With r2SCAN, we obtain for a (112)-oriented surface of Zr-Zn compound Zr₂Zn [I4/mmm, No. 139] a work function of 3.82 eV. Calculations on Mn3Pt7 [Cmmm] with r2SCAN yield an energy of formation of -0.56 eV per atom. Calculations on the aluminum bismuth antimonide Al₂BiSb [I4̄2d, No. 122] with optB86b-vdW yield a net moment of 0.00 μB per atom. With DD-r2SCANH with spin-orbit coupling, we obtain for the barium vanadium oxide BaV₂O₆ [C222, No. 21] an excess of the least direct gap over the band gap by DD-r2SCANH of 0.06 eV. With r2SCAN, we obtain for the tantalum germanide TaGe [P2₁3, No. 198] a bulk modulus of 188 GPa. Calculations on ordered MgTe₀.₇₅Se₀.₂₅ [Pmn2₁, No. 31] with diffusion Monte Carlo on cohesion (with LDA's fixed nodes) yield a cohesive energy by diffusion Monte Carlo of 3.216 eV per atom. With r2SCAN, we obtain for RhHg4 [Im-3m] an energy of formation of -0.07 eV per atom. Calculations on antifluorite K₂Te with r2SCAN yield a shear modulus of 7 GPa and a Young's modulus of 18 GPa. With r2SCAN, we obtain for Ge2 La2 Si1 [C2/m, No. 12] a bulk modulus of 70 GPa. With r2SCAN, we obtain for the copper nickel oxide Cu₂NiO₃ [Pmmn, No. 59] a largest atomic moment of 1.57 μB, a magnetisation of 0.00 T and a lead of parallel spins over the best other order of -105 meV per magnetic atom. Calculations on the titanium vanadium germanide Ti₃V₂Ge₃ [P6₃/mcm, No. 193] with r2SCAN yield a largest atomic moment of 1.10 μB, a magnetisation of 0.00 T, a size of the spin polarisation at Fermi level of 0.00 % and a lead of parallel spins over the best other order of -51 meV per magnetic atom. Calculations on a (100)-oriented surface of manganese nitride Mn₄N₃ [I4/mmm, No. 139] with r2SCAN yield a surface energy of 0.85 J/m². As measured, Sm (P63/mmc) has a volume of 33.79 Å³/atom (diffraction). Calculations on face-centered cubic Sm with r2SCAN yield a volume of 33.9 Å³ per atom. With derived from diffusion Monte Carlo on cohesion (with LDA's fixed nodes) and from the RPA on formation and cohesion (on r2SCAN's orbitals), we obtain for Ca1 I1 O2 Sb1 [Cmcm, No. 63] a shortfall of the RPA's cohesive energy of 0.18 eV per atom. With r2SCAN+rVV10, we obtain for In1 Sb1 Se1 Zn1(112̄0) surface [R3m, No. 160] a surface energy of 0.34 J/m². With r2SCAN+U, we obtain for the yttrium manganese iron oxide Y₂MnFeO₆ [P2₁/c, No. 14] a volume of 11.3 Å³ per atom. With r2SCAN+rVV10, we obtain for S3 Sb8(011̄8) surface [R3̄m, No. 166] (remark: perhaps lowered by a distortion) a surface energy of 0.45 J/m². With PBEsol+DMFT at 600 K with a fixed double counting, paramagnetic, we obtain for the Y-Ni-Zn compound Y₃Ni₂Zn₉ [Immm, No. 71] a paramagnet's gap by DMFT of 0.0 eV, a mass enhancement by DMFT of 1.10, an electronic heat capacity coefficient γ by DMFT, per formula unit of 23.9 mJ/(mol K²), a largest instantaneous local moment along one axis by DMFT of 0.95 μB and a paramagnet's largest lasting local moment along one axis by DMFT of 0.10 μB. Calculations on Ca1 F2 N2 Ra3 [Cm, No. 8] with r2SCAN yield a volume of 22.4 Å³ per atom. Calculations on ordered ZnTe₀.₂Se₀.₈ [I4̄m2, No. 119] with r2SCAN yield an electronic permittivity by r2SCAN of 6.73. Calculations on ordered PbZr₀.₂Ti₀.₈O₃ [P4, No. 75] with r2SCAN+rVV10 yield a bulk modulus of 106 GPa. With r2SCAN, we obtain for parawollastonite (CaSiO3) [P21/c] a shear modulus of 51 GPa and a Young's modulus of 131 GPa. With r2SCAN+rVV10, we obtain for C₆H₃O₄N₂Cl [C2/c, No. 15] a density of 1.86 g/cm³, an energy above competing phases of 630 meV/atom and a cohesive energy of 4.82 eV/atom. Calculations on the (10-11) surface of Zr2PbC [P63/mmc] with PBEsol yield a surface energy of 1.77 J/m². Calculations on Sr4Nb3O10 [I4/mmm] with r2SCAN yield a volume of 13.8 Å³ per atom. With r2SCAN, we obtain for the lanthanum nickel oxide La₁₅Ni₈O₃₂ [Cm, No. 8] a bulk modulus of 149 GPa. Calculations on the barium gallium fluoride BaGaF₅ [P2₁2₁2₁, No. 19] with r2SCAN yield a net moment of 0.00 μB per atom. With r2SCAN, we obtain for Sc2SnTe [R-3m] a density of 5.41 g/cm³, an energy above competing phases of 38 meV/atom, a cohesive energy of 4.39 eV/atom and a states at Fermi level of 0.19 per eV per atom. With r2SCAN, we obtain for the lanthanum nickel germanide LaNiGe₃ [I4mm, No. 107] a density of 7.34 g/cm³, an energy above competing phases of 12 meV/atom, a cohesive energy of 4.68 eV/atom and a states at Fermi level of 0.22 per eV per atom. With r2SCAN+U, we obtain for Mg₂FeO₂(BO₃) ludwigite a volume of 9.5 Å³ per atom. Calculations on a (101̄1)-oriented surface of Ta-Ni-Ga compound Ta₂Ni₃Ga [P6₃/mmc, No. 194] with r2SCAN yield a surface energy of 2.59 J/m². With r2SCAN+rVV10, we obtain for O13 Sb6(110) surface [Imm2, No. 44] a surface energy of 0.97 J/m².